First-principles data

1. cubic MgPtCuIn [F4̄3m]: RPA@r²SCAN formation energy -0.46 eV/atom
2. tetragonal LaAg₂Ga₂ [I4/mmm]: DFT-LDA formation energy -0.45 eV/atom
3. monoclinic Sn₂PbSiO₈ [C2/m]: DFT-LDA (remark: doubtful: it includes the strain energy of another functional's geometry) formation energy -1.93 eV/atom
4. tetragonal Hf₂RhCu₃ [P4mm]: r²SCAN-L formation energy -0.35 eV/atom
5. cubic ScPdCdZn [F4̄3m]: mBEEF formation energy -0.50 eV/atom
6. monoclinic In₃AlPAs₃ [Cm]: vdW-DF formation energy -0.34 eV/atom
7. rhombohedral TaSe₂H [R3m]: DFT-LDA formation energy -0.84 eV/atom
8. monoclinic Zn₃PI₃ [Pm]: GGA-PBEsol formation energy -0.56 eV/atom
9. tetragonal CuMg₂AlS₄ [I4̄2m]: r2SCAN meta-GGA formation energy -1.31 eV/atom
10. trigonal HfNb₃C₂N₂ [P3m1]: r²SCAN-L (remark: doubtful: it includes the strain energy of another functional's geometry) formation energy -0.78 eV/atom
11. W4GaGe [P4/mmm]: DFT-LDA (remark: doubtful: it includes the strain energy of another functional's geometry) formation energy 0.18 eV/atom
12. rhombohedral Sr₃CaRh₆Zn₂ [R3m]: GGA-PBEsol formation energy -0.33 eV/atom
13. tetragonal Y₄N₃ [I4/mmm]: vdW-DF2 formation energy -1.54 eV/atom
14. half-Heusler MgPtSb [F-43m]: PET-OMat-S (machine-learned potential) formation energy -0.70 eV/atom
15. hexagonal Hf₅TiS₆ [P6̄2m]: HSE06 hybrid DFT formation energy -1.66 eV/atom
16. tetragonal BeOsGe [I4mm]: LAK formation energy -0.19 eV/atom
17. TiPdPtGa [F-43m]: GGA-PBEsol formation energy -0.76 eV/atom
18. monoclinic Pb₃SnS₄ [C2/m]: GAM formation energy -0.41 eV/atom
19. tetragonal TiZrInGa [P4mm]: optB88-vdW (remark: doubtful: it includes the strain energy of another functional's geometry) formation energy -0.33 eV/atom
20. tetragonal BaMnAs [P4/nmm]: DFT-LDA (remark: doubtful: it includes the strain energy of another functional's geometry) formation energy -0.55 eV/atom
21. beta-Si₃N₄: DFT-LDA (remark: doubtful: it includes the strain energy of another functional's geometry) formation energy -1.48 eV/atom; vs lab value: formation enthalpy -828 kJ/mol (powder, 298.15 K, fluorine combustion calorimetry)
22. BaMgTeSe [Pm]: SevenNet-l3i5 (machine-learned potential) formation energy -1.38 eV/atom
23. WMoIrRu [Pmmm]: GGA-PBEsol formation energy -0.14 eV/atom
24. LaBiGa2O6 [Imm2]: SCAN (remark: doubtful: it includes the strain energy of another functional's geometry) formation energy -2.33 eV/atom